kesterite-type Cu2ZnSnSe4 by LDA => computed band gap Eg 0.0 eV [expt.: band gap = 1.05 eV (single crystal, electrolyte electroreflectance)]
V2MoNiSi2 (R3m) by PBEsol => E_f -0.1 eV per atom
NaIn (Fd-3m) by PBE => E_f -0.2 eV per atom
Li4ZrTiSi2O10 (P4mm, #99), (001) in-plane biaxial strain of +2.4%, no out-of-plane cell relaxation by RPBE => mh* (harmonic average over directions) 1.633 mₑ
cuprite Cu2O, +2.4% biaxial strain parallel to (111) by optB88-vdW => atomic volume 13 Å3/atom [expt.: unstrained Cu2O (Pn-3m): volume = 12.97 Å³/atom (diffraction)]
CO2 (P6_222, #180), pressurized to 12 GPa by LDA => atomic volume 8 Å3/atom [expt.: CO2 (Pa-3) at ambient pressure: volume = 14.82 Å³/atom (150 K, diffraction)]
MgZnSe2 (P6_3mc, #186) by MACE-MPA-0+D3(BJ) (machine-learned potential) => elastic stiffness c44 16.37 GPa
AsI3 (P6_3, #173) by r2SCAN+D3(BJ) => density ρ 4.605 g/cm^3, mean nearest-neighbour (NN) spacing 2.593 Å, lattice parameter a 7.217 Å, lattice parameter c 7.284 Å, ⟨dNN⟩ (As site, 3-fold coordination) 2.593 Å [expt.: AsI3 (R-3): density = 4.69 g/cm³ (298 K)]
Mg2Bi2Te5 (P-3m1, #164) by rVV10 => density ρ 5.769 g/cm^3, mean nearest-neighbour (NN) spacing 2.977 Å, lattice parameter a 4.556 Å, lattice parameter c 17.68 Å, ⟨dNN⟩ (Mg site, 3-fold coordination) 2.722 Å
Li2PdSe2 (Immm, #71) by LDA (remark: doubtful: the gap is so narrow that the bands may be inverted) => average electron effective mass 0.27 mₑ
CoNi4Si10 (R-3m, #166), pressurized to 3 GPa by GFN1-xTB (tight binding) => atomic volume 14 Å3/atom
MgS (R3m, #160) by PBE => atomic volume 23 Å3/atom [expt.: MgS (Fm-3m): volume = 17.61 Å³/atom (diffraction)]
CrSi (P63/mmc), spins alternating (11-20) planes by HSE06 => magnetization M 0.0 μB per atom
cubic SrTiO3, uniaxial strain ∥ [111]: +0.8% by PBEsol (remark: doubtful) => lowest zone-centre optic mode frequency (negative when imaginary) -92.43 cm^-1
AgScF4 (R-3m, #166), at the lattice parameters of NaScF4 by rev-vdW-DF2 => computed Eg (direct) 2.522 eV
CoAl (R-3m, #166), opposite spins on successive (0001) layers by PBEsol => electronic DOS in a window of about ±0.4 eV centered on the Fermi energy 0.893 states/eV per atom, largest on-site spin moment 0.679 μ_B, total energy with respect to the ferromagnetically initialised solution -6.06 meV per Co atom
GaSe, sheet by r²SCAN => E_f -0.7 eV per atom
Ge2Si3C3Sn2 (R3m, #160) by PBE => E_f 0.4 eV per atom
CoFe (Pm-3m, #221) by LDA => lattice parameter a 2.764 Å, density ρ 9.021 g/cm^3, mean nearest-neighbour (NN) spacing 2.394 Å [expt.: a = 2.85 Å (simple cubic), density = 8.2 g/cm³ (wairauite)]
ScInO3 (R3c, #161), at the lattice parameters of ScBiO3 by WC => computed band gap Eg 2.0 eV
Zr3Si5C8 (P3m1, #156), uniaxial strain ∥ [0001]: +2% by r²SCAN => mh* (harmonic average over directions) 0.390 mₑ
Cs2AuCuO2 (C2/m, #12) by PBE => mh* (harmonic average over directions) 0.632 mₑ
SrCa (Pmma, #51) by LDA => electronic DOS in a window of about ±0.2 eV centered on the Fermi energy 1.260 states/eV per atom, average vF 2.236 10⁵ m/s
VO (R-3m, #166), uniaxial strain ∥ [0001]: +0.5% by PBEsol+U => largest on-site spin moment 2.535 μ_B
LaWAs3 (R-3c, #167) by PBEsol (remark: doubtful) => electronic DOS in a window of about ±0.2 eV centered on the Fermi energy 0.457 states/eV per atom
tetragonal WO3 (P4/ncc) by WC (remark: doubtful) => mh* (harmonic average over directions) 1.737 mₑ
Co2PdPtCu4 (P4mm, #99), pressurized to 5 GPa by PBE => (V − V0)/V0 -2.808 %
TiSn4S10 (P-3m1, #164) by MACE-MPA-0+D3(BJ) (machine-learned potential) => arithmetic mean of the Voigt and Reuss shear moduli 26.29 GPa, Young's modulus (Voigt–Reuss–Hill average) 65.91 GPa, elastic stiffness c11 141.0 GPa, elastic stiffness c12 45.61 GPa, elastic stiffness c13 14.89 GPa, elastic stiffness c33 44.15 GPa
Mn2SSe (R-3m) by PBEsol => lowest zone-centre optic mode frequency (negative when imaginary) 92.18 cm^-1
CdIn (R-3m, #166) by LAK => DOS at EF 0.396 states/eV per atom, average vF 16.26 10⁵ m/s
wurtzite ZnSe (P6_3mc, #186) by PBE+D3(BJ) => atomic volume 23 Å3/atom [expt.: volume = 22.39 Å³/atom (diffraction)]
ferroelectric LiNbO3, uniaxial strain ∥ [11-20]: -1.5% by HSE06@PBE => computed Eg (direct) 5.449 eV [expt.: unstrained LiNbO3 (R3c): smallest direct gap = 3.8 eV (single crystal, optical absorption)]